{"compound": "FeCoGe2", "space_group": "P21", "method": "GGA-PBEsol", "magnetic moment [μB per atom]": 0.27}
{"compound": "Heusler Co2MnSi", "space_group": "Fm-3m", "method": "GGA-PBEsol", "magnetic moment [μB per atom]": 1.25, "measured": "saturation moment per atom = 1.225 μB"}
{"compound": "Ru2Cu", "space_group": "P4/mmm", "system": "on the lattice of Al2Cu", "method": "revPBE", "magnetic moment [μB per atom]": 0.41}
{"compound": "MnGaGe", "space_group": "P4/nmm", "system": "-0.5% biaxial strain in the (100) plane", "method": "GGA-PBE", "magnetic moment [μB per atom]": 0.60, "measured": "unstrained MnGaGe (Cu2Sb type, P4/nmm): saturation moment per atom = 0.553 μB"}